Computed values

formula  symmetry  system  functional  remark  result  measured
GaAl2N3  I-4m2  -  DFT-PBEsol  without LO-TO splitting  top zone-centre optical mode 765 cm⁻¹  -
Ga6Se5S  P3m1  at 1.5 GPa  r2SCAN+D3(BJ)  -  length of lattice vector a 3.699 Å; unit-cell parameter c 23.26 Å; ρ 5.092 g/cm³; mean nearest-neighbor separation 2.414 Å; shortest center-to-vertex distance in the Se coordination polyhedron 2.433 Å; distance from Se to its farthest first-shell neighbor 2.436 Å  -
triclinic CsHHfF6  P1  -  DFT-HSE06  -  theoretical electronic band gap 9.03 eV  -
tetragonal InNi6Ti  P4/mmm  -  DFT-PBEsol  -  electronic density of states near the Fermi level (within about 0.2 eV) 0.828 states/eV per atom; VRH shear modulus G 85.73 GPa; Hill Young's modulus E_H 224.5 GPa; elastic constant C11 264.9 GPa; elastic constant C12 163.4 GPa; elastic constant C13 162.3 GPa  -
monoclinic BiZr2AsSe2  Cm  -  OFR2  -  electronic density of states near the Fermi level (within about 0.4 eV) 0.215 states/eV per atom  -
HfSiO4  P-421m  -  G0W0+BSE  -  binding energy E_b of the lowest-energy direct exciton 0.699 eV; n(589 nm) with excitonic effects 1.950  -
orthorhombic Al2NiNb  Pmmn  -  N12  -  electronic density of states near the Fermi level (within about 0.2 eV) 0.575 states/eV per atom  -
wurtzite-stannite CdCu2SiS4  -  +1.5% uniaxial deformation along [010], cell otherwise fixed  DFT-r2SCAN  -  theoretical minimum direct energy gap 1.392 eV  unstrained CdCu2SiS4 (orthorhombic, Pmn21): band gap = 2.45 eV
cubic AlPdHfLi  F-43m  -  mTASK  -  CBM effective mass 0.99 m₀  -
cubic dinickel orthosilicate (Ni2SiO4)  Fd-3m  +3% (111) biaxial strain  LDA+U  -  largest atomic spin magnetic moment 1.758 Bohr magnetons  unstrained Ni2SiO4 (Pnma): ordered moment = 2.03 μB (for Ni, 2 K, neutron powder diffraction)
TaVPt6  Cmmm  +0.8% biaxial strain in the (001) plane  PET-OMat-S (machine-learned potential)  -  lowest ω_opt(Γ) (< 0 if imaginary) 47.65 cm⁻¹  -
monoclinic V2HfSrO8  C2/m  under uniaxial strain of -0.75% in the [001] direction  PET-OMat-S (machine-learned potential)  -  total energy per atom referenced to zero strain 0.217 meV per atom; longitudinal stress in uniaxial tension (+) or compression (−) -0.573 GPa  -